When cubic Ba3SbBr3 (Pm-3m, no. 221) is calculated with HSE06, the theoretical VBM–CBM gap is 1.6 eV.
We ran HSE06 on tetragonal Al2GeI2 (I-4m2, no. 119) and found that its theoretical VBM–CBM gap is 2.1 eV.
We ran r2SCAN+rVV10 on LaNb6S8 (P-3) and found that its theoretical VBM–CBM gap is 0.0 eV.
When cubic Sn2BrF3 (P2_13, no. 198) is calculated with HSE06, the theoretical VBM–CBM gap is 4.1 eV.
We ran DD-RSH-CAM with spin-orbit coupling on YAlGeO5 (Pbam) and found that its theoretical VBM–CBM gap is 7.5 eV.
When monoclinic Tl2TeO3 (Cm, no. 8) is calculated with HSE06, the theoretical VBM–CBM gap is 2.7 eV.
We ran DD-r2SCANH with spin-orbit coupling on monoclinic Rb2CO3 (P2_1/c, no. 14) and found that its theoretical VBM–CBM gap is 8.2 eV.
When monoclinic NaHg2ScO4 (P2/m, no. 10) is calculated with HSE06, the theoretical VBM–CBM gap is 3.5 eV.
We ran r2SCAN+rVV10 on tetragonal RbAu4In2 (I4/mcm, no. 140) and found that its theoretical VBM–CBM gap is 0.0 eV.
We ran HSE06 on triclinic Zn3SiO5 (P1, no. 1) and found that its theoretical VBM–CBM gap is 3.8 eV.
We ran r²SCAN on cubic LiHgBi (F-43m, no. 216) and found that its theoretical VBM–CBM gap is 0.0 eV.
When Y3Al4SbSe12 (Pm) is calculated with DD-r2SCANH with spin-orbit coupling, the theoretical VBM–CBM gap is 2.0 eV.
We ran HSE06 on tetragonal CuGaCl4 (P-42c, no. 112) and found that its theoretical VBM–CBM gap is 3.8 eV.
When rhombohedral Sr2La2N3H (R-3m, no. 166) is calculated with HSE06, the theoretical VBM–CBM gap is 1.6 eV.
When La2MgO4 (P42/ncm) is calculated with r²SCAN, the theoretical VBM–CBM gap is 3.6 eV.
In the lab, GeO2 (P42/mnm) shows a band gap of 4.68 eV (rutile, 10 K, optical absorption). When rutile GeO2 is calculated with HSE06, the theoretical VBM–CBM gap is 3.8 eV.
When tetragonal NbCuP2 (I-42d, no. 122) is calculated with HSE06, the theoretical VBM–CBM gap is 0.0 eV.
We ran r²SCAN on Cs2In3 (I4/mmm) and found that its theoretical VBM–CBM gap is 0.0 eV.
When Na3(SeO3)F (R3m) is calculated with HSE06, the theoretical VBM–CBM gap is 6.1 eV.
When LiAgSe (P4/nmm) is calculated with HSE06, the theoretical VBM–CBM gap is 1.6 eV.
We ran HSE06 on orthorhombic PbCuScS3 (Cmcm, no. 63) and found that its theoretical VBM–CBM gap is 2.0 eV.
When rhombohedral NaTlCl3 (R3, no. 146) is calculated with DD-RSH-CAM with spin-orbit coupling, the theoretical VBM–CBM gap is 4.0 eV.
When tetragonal ThCuSbO (P4/nmm, no. 129) is calculated with HSE06, the theoretical VBM–CBM gap is 0.0 eV.
When orthorhombic NaLiTeO4 (Pmc2_1, no. 26) is calculated with HSE06, the theoretical VBM–CBM gap is 3.6 eV.
We ran HSE06 on hexagonal KBa3SrBi3 (P6_322, no. 182) and found that its theoretical VBM–CBM gap is 0.0 eV.
When Ba2Po5Te (P4/mmm) is calculated with r²SCAN, the theoretical VBM–CBM gap is 0.0 eV.
When hexagonal Cs3OBr (P6_3/mmc, no. 194) is calculated with HSE06, the theoretical VBM–CBM gap is 3.0 eV.
We ran HSE06 on orthorhombic LaTi2O5F (Pnma, no. 62) and found that its theoretical VBM–CBM gap is 4.6 eV.
When tetragonal Cd3Se2Br2 (P-4m2, no. 115) is calculated with an optimally tuned hybrid with spin-orbit coupling, the theoretical VBM–CBM gap is 3.2 eV.
Experimentally, GaSe (P63/mmc) has a band gap of 1.92 eV (powder, diffuse reflectance). When β-GaSe (P63/mmc) (start: r²SCAN) is calculated with GW (G₀W₀@r2SCAN), the theoretical VBM–CBM gap is 2.2 eV.
When cubic Cs2PtH6 (Fm-3m, no. 225) is calculated with HSE06, the theoretical VBM–CBM gap is 4.9 eV.
When orthorhombic InGaS2 (Pmn2_1, no. 31) is calculated with HSE06, the theoretical VBM–CBM gap is 2.5 eV.